Computed values

- PdAu2Sn4 (space group R-3m): PBEsol volume per atom 22.6 Å³ per atom
- Ti3MoN4 (space group R-3m), +2% biaxial strain in the (0001) plane: GFN1-xTB (tight binding) volume per atom 9.9 Å³ per atom
- BaAgP (space group P63/mmc): LDA volume per atom 24.4 Å³ per atom [experiment: volume = 25.76 Å³/atom (diffraction)]
- HfNbSi2C4 (space group P3m1): LAK volume per atom 12.9 Å³ per atom
- Cd3Zn5S6Te2 (space group P3m1), -1.6% biaxial strain in the (0001) plane: PBEsol volume per atom 22.9 Å³ per atom
- SbO2IF8 (space group P21/c): PET-MAD-S 1.6+D3(BJ) (machine-learned potential) volume per atom 13.4 Å³ per atom [experiment: volume = 14.60 Å³/atom (diffraction)]
- CoVO4 (space group Cmmm), +1% biaxial strain in the (100) plane: PET-MAD-S 1.6 (machine-learned potential) volume per atom 9.2 Å³ per atom
- Co2Al2Cu3 (space group I4mm): PBEsol volume per atom 11.5 Å³ per atom
- ZrAu3 (space group Pmmn): EAM (force field) (remark: doubtful: it relaxed to a cell whose proportions differ from the given one's by over 8%) volume per atom 19.2 Å³ per atom
- Ga8Te3Se5 (space group P3m1), +4.5% biaxial strain in the (0001) plane: r2SCAN+D3(BJ) volume per atom 28.4 Å³ per atom
- CuAgGa4As2Te4 (space group C222), at 8 GPa: PBEsol volume per atom 23.7 Å³ per atom
- Pt2Co2GeSi3 (space group Pm): r2SCAN volume per atom 13.5 Å³ per atom
- KAuS2O8 (space group P-1): PBEsol volume per atom 14.4 Å³ per atom [experiment: KAuS2O8 (C2/c): volume = 13.87 Å³/atom (diffraction)]
- AgCo3Al4 (space group P4/mmm): r2SCAN volume per atom 12.5 Å³ per atom
- Ca3SiO (space group Imma), -0.5% uniaxial strain along [010]: r2SCAN volume per atom 20.8 Å³ per atom [experiment: unstrained Ca3SiO (Pnma): volume = 20.98 Å³/atom (diffraction)]
- Ti3TaTl2C2 (space group P3m1): MACE-MPA-0 (machine-learned potential) volume per atom 15.8 Å³ per atom
- Li2BaSnSTeSe2 (space group Cm): PBEsol volume per atom 27.0 Å³ per atom
- LaCuAg3Si2 (space group Amm2), -1.5% biaxial strain in the (001) plane: r2SCAN volume per atom 18.0 Å³ per atom
- ZnSbP (space group P3m1): r2SCAN volume per atom 20.0 Å³ per atom
- NbPt5Zn2 (space group I4/mmm): PBEsol volume per atom 14.7 Å³ per atom
- Ti4Ta4TeSe3 (space group I4mm): r2SCAN+D3(BJ) volume per atom 19.0 Å³ per atom
- In5GaSe6 (space group Cm), +1% biaxial strain in the (001) plane: r2SCAN+D3(BJ) volume per atom 29.0 Å³ per atom
- PdNi6 (space group R-3m): r2SCAN volume per atom 11.3 Å³ per atom
- In3Ga4SbAs6 (space group R3m): PBEsol volume per atom 25.9 Å³ per atom
- Ag3AsSe3 (space group R3c): r2SCAN volume per atom 23.9 Å³ per atom [experiment: volume = 23.06 Å³/atom (diffraction)]
- Co2NiSi2 (space group R3m): PET-OMat-S (machine-learned potential) volume per atom 10.9 Å³ per atom
- AuSn4InSb4 (space group P2), -1.5% uniaxial strain along [001]: PET-OMat-S (machine-learned potential) volume per atom 27.9 Å³ per atom
- bronze-phase titanium dioxide, -0.5% uniaxial strain along [100]: r2SCAN volume per atom 11.9 Å³ per atom [experiment: unstrained TiO2 (P42/mnm): volume = 10.39 Å³/atom (diffraction)]
- Te2O3F2 (space group P-1): rev-vdW-DF2 volume per atom 14.2 Å³ per atom
- SrCaSc4O8 (space group Amm2): SevenNet-l3i5 (machine-learned potential) volume per atom 12.5 Å³ per atom
- A15 Ti3Ir, +0.75% uniaxial strain along [110]: r2SCAN-L volume per atom 15.7 Å³ per atom [experiment: unstrained Ti3Ir (Pm-3n): volume = 15.71 Å³/atom (diffraction)]
- WMn2B4 (space group Immm): r2SCAN (remark: doubtful) volume per atom 8.5 Å³ per atom